PBE gives RbLaS2 (R-3m, No. 166) ((0001) biaxial strain, ε = -1%) an a of 4.281 Å, a length of lattice vector c of 23.21 Å, a ρ_calc of 3.900 g/cm³, a mean NN distance of 3.033 Å, a shortest La–neighbor distance in the first coordination shell of 2.911 Å and a distance from La to its farthest first-shell neighbor of 2.911 Å. In experiments on unstrained RbLaS2 (R-3m), a = 4.296 Å (X-ray diffraction).
r2SCAN gives a two-dimensional crystal of Ge2Sb2S5 an a of 3.861 Å, a mean NN distance of 2.678 Å and a thickness excluding van der Waals radii of 12.71 Å.
LDA gives YIr2Si2 (I4/mmm, No. 139) (6 GPa) an a of 3.978 Å, a length of lattice vector c of 9.735 Å, a ρ_calc of 11.41 g/cm³, a mean NN distance of 2.487 Å and a ΔV/V of -2.789 %. As measured, YIr2Si2 (ThCr2Si2-type (low-temperature polymorph), I4/mmm) at ambient pressure has a = 4.048 Å (300 K, powder XRD).
r2SCAN predicts that CsSe2O6 (Fd-3m) has an a of 9.800 Å, a ρ_calc of 5.461 g/cm³ and a mean NN distance of 1.987 Å.
PBEsol gives ordered W0.8Mo0.2N (P-6m2, No. 187) ((0001) biaxial strain, ε = +2%) an a of 2.902 Å, a length of lattice vector c of 14.18 Å, a ρ_calc of 14.47 g/cm³, a mean NN distance of 2.184 Å, a shortest N–neighbor distance in the first coordination shell of 2.159 Å and a distance from N to its farthest first-shell neighbor of 2.223 Å.
PBEsol gives FeRu (P4/nmm, No. 129) ((001) biaxial strain, ε = +3%) an a of 2.778 Å, a length of lattice vector c of 12.84 Å, a ρ_calc of 10.52 g/cm³, a mean NN distance of 2.498 Å, a shortest Fe–neighbor distance in the first coordination shell of 2.406 Å and a distance from Fe to its farthest first-shell neighbor of 2.972 Å.
PBE predicts that TiTa (Cmmm, No. 65) ((010) biaxial strain, ε = -1%) has an a of 3.253 Å, a unit-cell edge length b of 4.692 Å, a length of lattice vector c of 4.590 Å, a ρ_calc of 10.85 g/cm³, a mean NN distance of 2.813 Å and a shortest Ti–neighbor distance in the first coordination shell of 2.813 Å.
PBEsol predicts that Mg2TlAlCl8 (Cmmm, No. 65) (1.5 GPa) has an a of 8.087 Å, a unit-cell edge length b of 8.646 Å, a length of lattice vector c of 7.986 Å, a ρ_calc of 3.352 g/cm³, a mean NN distance of 2.420 Å and a shortest Cl–neighbor distance in the first coordination shell of 2.280 Å.
PBEsol gives cubic SrZrO3 (Pm-3m) (at 1.5 GPa) an a of 4.121 Å, a ρ_calc of 5.381 g/cm³, a mean NN distance of 2.231 Å, a shortest Sr–neighbor distance in the first coordination shell of 2.914 Å, a distance from Sr to its farthest first-shell neighbor of 2.914 Å and a ΔV/V of -0.887 %. Experiment gives SrZrO3 (cubic perovskite, Pm-3m) at ambient pressure a = 4.154 Å (high-temperature phase, stable above 1360 K) and a density of 5.48 g/cm³ (pycnometry).
PBE gives rock salt vanadium nitride (Fm-3m, No. 225) an a of 4.117 Å, a ρ_calc of 6.184 g/cm³ and a mean NN distance of 2.058 Å. Experiment gives it a = 4.129 Å (fcc) and a density of 6.11 g/cm³ (cubic).
PBE gives Mg2CdZnO4 (P4/mmm) an a of 4.455 Å, a length of lattice vector c of 4.455 Å, a ρ_calc of 5.453 g/cm³, a mean NN distance of 2.228 Å, a shortest O–neighbor distance in the first coordination shell of 2.228 Å and a distance from O to its farthest first-shell neighbor of 2.228 Å.
r2SCAN gives Ti2N2O (Cmc21, No. 36) an a of 10.06 Å, a unit-cell edge length b of 6.018 Å, a length of lattice vector c of 5.428 Å, a ρ_calc of 2.825 g/cm³, a mean NN distance of 1.851 Å and a shortest N–neighbor distance in the first coordination shell of 1.901 Å.
PBE gives SnSi4C5 (R3m) (+4.5% biaxial strain in the (0001) plane) an a of 3.338 Å, a length of lattice vector c of 39.03 Å, a ρ_calc of 3.851 g/cm³, a mean NN distance of 1.925 Å, a shortest C–neighbor distance in the first coordination shell of 1.861 Å and a distance from C to its farthest first-shell neighbor of 2.109 Å.
r2SCAN gives Ge4ScBi3Te10 (Pm, No. 6) ((001) biaxial strain, ε = -0.75%) an a of 9.612 Å, a unit-cell edge length b of 5.981 Å, a length of lattice vector c of 10.13 Å, a ρ_calc of 6.391 g/cm³, a mean NN distance of 2.833 Å and a shortest Bi–neighbor distance in the first coordination shell of 2.906 Å.
PBEsol gives silica (SiO2) (Ima2, No. 46) (+2% [100] uniaxial strain) an a of 10.06 Å, a unit-cell edge length b of 8.472 Å, a length of lattice vector c of 5.126 Å, a ρ_calc of 1.827 g/cm³, a mean NN distance of 1.617 Å and a shortest O–neighbor distance in the first coordination shell of 1.610 Å. As measured, unstrained SiO2 (amorphous, fused quartz glass) has a density of 2.2 g/cm³ (293 K).
PBE predicts that ordered Zr0.5Ti0.5O2 (Pmn21, No. 31) has an a of 3.929 Å, a unit-cell edge length b of 6.279 Å, a length of lattice vector c of 9.368 Å, a ρ_calc of 2.918 g/cm³, a mean NN distance of 1.899 Å and a shortest Zr–neighbor distance in the first coordination shell of 1.977 Å. As measured, Zr0.5Ti0.5O2 (orthorhombic, Pbcn) has a density of 5.15 g/cm³ (theoretical density from unit cell).
PBE+U gives Cs2KCoO3 (P21/c) an a of 7.438 Å, a unit-cell edge length b of 10.93 Å, a length of lattice vector c of 8.270 Å and a conventional unit-cell parameter β of 106.8 deg.
PBEsol gives GeSiSb2O (Cc) (+2% uniaxial strain along [001]) an a of 11.28 Å, a unit-cell edge length b of 6.539 Å, a length of lattice vector c of 6.569 Å, a ρ_calc of 4.939 g/cm³, a mean NN distance of 2.081 Å and a shortest O–neighbor distance in the first coordination shell of 1.657 Å.
PBE+U predicts that K2NaNi2O4 (C2/c, No. 15) has an a of 5.975 Å, a unit-cell edge length b of 9.382 Å, a length of lattice vector c of 10.95 Å and a conventional unit-cell parameter β of 91.30 deg.
PBEsol gives Cr3MnSe4 (P2/m, No. 10) an a of 5.895 Å, a unit-cell edge length b of 3.589 Å, a length of lattice vector c of 6.225 Å, a ρ_calc of 6.643 g/cm³, a mean NN distance of 2.527 Å and a conventional unit-cell parameter β of 90.08 deg.
PBE+U gives Cs4V5O12 (P-3m1, No. 164) an a of 5.903 Å and a length of lattice vector c of 10.24 Å.
r²SCAN+D3(BJ) predicts that W3NbS4Te4 (Pm, No. 6) ((010) biaxial strain, ε = +2.4%) has an a of 6.278 Å, a unit-cell edge length b of 3.252 Å, a length of lattice vector c of 13.68 Å, a ρ_calc of 7.626 g/cm³, a mean NN distance of 2.541 Å and a shortest Nb–neighbor distance in the first coordination shell of 2.428 Å.
PBE+U gives RbLiCoO2 (Cccm) an a of 9.173 Å, a unit-cell edge length b of 9.337 Å and a length of lattice vector c of 6.636 Å.
PBEsol predicts that Y3Sc4GaN8 (Pmmm, No. 47) (+2% [100] uniaxial strain) has an a of 3.329 Å, a unit-cell edge length b of 6.480 Å, a length of lattice vector c of 9.167 Å, a ρ_calc of 5.275 g/cm³, a mean NN distance of 2.252 Å and a shortest N–neighbor distance in the first coordination shell of 2.198 Å.